Calculated properties

Within HSE06+D3(BJ), Zr3SSe5 (space group P3m1) (+1% (0001) biaxial strain) is found to have a volume of 23.7 Å³ per atom.
Re3S5Te (space group Cm) was studied in mBEEF, where its density of states N(E) averaged over approximately E_F ± 0.2 eV equals 0.626 states/eV per atom.
Within rVV10, LiScCl4 (space group P2/m) is found to have a volume of 22.6 Å³ per atom.
Zn4ScCa (space group Pmmm) (-2% (001) biaxial strain) was studied in r2SCAN meta-GGA (remark: without LO-TO splitting), where its highest-frequency Γ mode without LO–TO splitting equals 248 1/cm.
ZrAg2 (space group I4/mmm) (on the lattice of YAg2) was studied in DFT (PBEsol), where its density of states N(E) averaged over approximately E_F ± 0.2 eV equals 0.616 states/eV per atom, its average electron speed at the Fermi level equals 2.165 10⁵ m/s, its free-carrier plasma energy averaged over all directions equals 1.975 eV, its ω_p (basal plane) equals 2.190 eV, its c-axis Drude plasma frequency equals 1.452 eV and its mean ρ_0 × λ over crystal directions equals 35.50 10⁻¹⁶ Ω m².
Within HSE06 hybrid DFT, AlCuMg (space group I4mm) (lattice fixed to that of MgZnAl) is found to have a calculated band-gap energy of 0.00 eV.
Mg2Y2HgAu3 (space group I4mm) was studied in HSE06 hybrid DFT, where its calculated band-gap energy equals 0.00 eV.
Within evGW0@r²SCAN, GaIn2P2Sb (space group I-4m2) is found to have a calculated band-gap energy of 0.85 eV.
Al2Cu2S2TeSe (space group P1) was studied in DFT (PBEsol), where its volume equals 20.8 Å³ per atom.
ordered GeS1.25Se0.75 (space group Pm) was studied in HSE06+D3(BJ), where its calculated lowest direct band-gap energy E_dir equals 0.785 eV.
CuHf2C (space group P63/mmc) was studied in SevenNet-l3i5 (machine-learned potential), where its C44 equals 69.81 GPa, its Voigt-Reuss-Hill Poisson ratio ν_VRH equals 0.293, its longitudinal acoustic velocity (polycrystalline average) equals 4.303 km s⁻¹, its speed of sound (shear waves, polycrystal) equals 2.328 km s⁻¹ and its θ_D from the mean sound velocity equals 308.2 K.
Within r²SCAN+rVV10, ZnSnS2 (space group R3m) (+1.5% (0001) biaxial strain, out-of-plane dimension fixed) is found to have an E_strain of 4.066 meV atom⁻¹ and a ⟨σ_∥⟩ (tension positive) of 1.817 GPa.
Al2PtRh (space group Pmmm) was studied in r2SCAN meta-GGA, where its volume equals 13.8 Å³ per atom.
SnCuGe (space group F-43m) was studied in DFT (PBEsol), where its formation energy from the elements equals 0.06 eV/atom.
Ga2Ni2MgLa (space group P-3m1) (3 GPa) was studied in DFT (PBEsol), where its frequency of the lowest Γ-point optical mode (negative values denote imaginary frequencies) equals 86.42 1/cm.
dilithium peroxide (space group C2/m) (-1.2% uniaxial deformation along [010]) was studied in DFT (PBEsol), where its calculated band-gap energy equals 2.58 eV. Experiment gives unstrained LiO (P63/mmc) an optical gap of 3.0 eV (powder, 295 K, UV/Vis diffuse reflectance).
Zn2SbBr (space group P-4m2) was studied in DFT (PBEsol) (remark: doubtful), where its average high-frequency dielectric constant equals 8.905 and its static refractive index n(0) averaged over directions equals 2.984.
Within DFT (PBEsol), ZnCa3N2O (space group P4/mmm) is found to have a C13 of 50.03 GPa, a C33 of 235.8 GPa, a C44 of 38.42 GPa, a Voigt-Reuss-Hill Poisson ratio ν_VRH of 0.257, a longitudinal acoustic velocity (polycrystalline average) of 6.813 km s⁻¹ and a speed of sound (shear waves, polycrystal) of 3.899 km s⁻¹.
Within r2SCAN meta-GGA, ordered RhCd0.5Hg1.5 (space group Cmmm) (-1.5% uniaxial deformation along [010]) is found to have a volume of 17.9 Å³ per atom.
Zn2AuMg (space group I4/mmm) was studied in r2SCAN meta-GGA, where its unit cell dimension a equals 4.021 Å, its cell parameter along the c axis equals 7.751 Å, its mass density equals 9.329 g/cm^3 and its mean nearest-neighbor separation equals 2.792 Å.
Within SevenNet-0 (machine-learned potential), FeMn3Sc2 (space group R-3m) (remark: without LO-TO splitting) is found to have a highest-frequency Γ mode without LO–TO splitting of 302 1/cm.
Within r2SCAN meta-GGA, wurtzite boron monophosphide (space group P63mc) (+0.5% (10-10) biaxial strain) is found to have an E_strain of 0.772 meV atom⁻¹ and a ⟨σ_∥⟩ (tension positive) of 2.295 GPa.
Within r2SCAN meta-GGA, tetragonal lanthanum oxide fluoride (space group P4/nmm) is found to have a volume of 16.1 Å³ per atom. As measured, it has a volume of 16.32 Å³/atom (diffraction).
ScGeIO6 (space group P312) was studied in MACE-MPA-0 (machine-learned potential), where its formation energy from the elements equals -1.49 eV/atom.